AgCuC₂ (space group C2/m)
functional: GGA-PBEsol
E_f: 1.82 eV per atom

Sr₂Ag₂AsPO₈ (space group Amm2), +2% uniaxial deformation along [010]
functional: GGA-PBEsol
cell volume per atom: 14.5 Å3/atom

NbCoSn (space group F4̄3m)
functional: GGA-PBEsol
cell volume per atom: 17.0 Å3/atom
experiment: volume 17.53 Å³/atom (diffraction)

beta-HgS (space group F4̄3m), -0.5% uniaxial deformation along [001]
functional: r2SCAN meta-GGA
cell volume per atom: 26.0 Å3/atom
experiment: unstrained HgS (F-43m): volume 25.05 Å³/atom (diffraction)